tetragonal dimercury difluoride (HgF) [I4/mmm] / r2SCAN+D3(BJ) / V/N: 18.0 A^3/atom; vs observed: volume = 18.25 Å³/atom (diffraction)
TiSn3O8 [Immm], +2% biaxial strain in the (001) plane / r2SCAN / V/N: 12.1 A^3/atom
Mg4Nb2O9 [P3] / MACE-MPA-0 (machine-learned potential) / V/N: 11.4 A^3/atom; vs observed: Mg4Nb2O9 (P-3c1): volume = 10.79 Å³/atom (diffraction)
orthorhombic RhPt2AlGa [Cmmm], (100) in-plane biaxial strain of -1.2% / MACE-MPA-0 (machine-learned potential) / V/N: 14.8 A^3/atom